{"compound": "La10Sn4O3", "space_group": "No. 139", "method": "r²SCAN", "mean atomic volume [Å3/atom]": 27}
{"compound": "CrTa2O6", "space_group": "No. 136", "method": "r²SCAN", "mean atomic volume [Å3/atom]": 11, "experimental value": "volume = 11.64 Å³/atom (diffraction)"}
{"compound": "LaPtO3", "space_group": "No. 14", "method": "r²SCAN", "mean atomic volume [Å3/atom]": 14}
{"compound": "Ba5Ag2Au2", "space_group": "Cmce", "method": "r²SCAN", "mean atomic volume [Å3/atom]": 37}
{"compound": "Hf3AuN", "space_group": "No. 221", "method": "r²SCAN", "mean atomic volume [Å3/atom]": 17}
{"compound": "Fe2Zn3", "space_group": "I4/mmm", "method": "r²SCAN", "mean atomic volume [Å3/atom]": 13}
{"compound": "Y2Se", "space_group": "No. 63", "method": "r²SCAN+rVV10", "mean atomic volume [Å3/atom]": 28}
{"compound": "FeGa2F9", "space_group": "No. 165", "method": "r²SCAN+rVV10", "mean atomic volume [Å3/atom]": 11}
{"compound": "Zn3BeTe4", "space_group": "No. 121", "method": "r²SCAN+rVV10", "mean atomic volume [Å3/atom]": 27}
{"compound": "zinc blende HgTe", "method": "r²SCAN+rVV10", "mean atomic volume [Å3/atom]": 35, "experimental value": "volume = 34.01 Å³/atom (diffraction)"}
{"compound": "Cu3VTe4", "space_group": "P-43m", "method": "r²SCANh", "mean atomic volume [Å3/atom]": 26}
{"compound": "AgScS2", "space_group": "No. 160", "method": "HSE06+D3", "mean atomic volume [Å3/atom]": 20}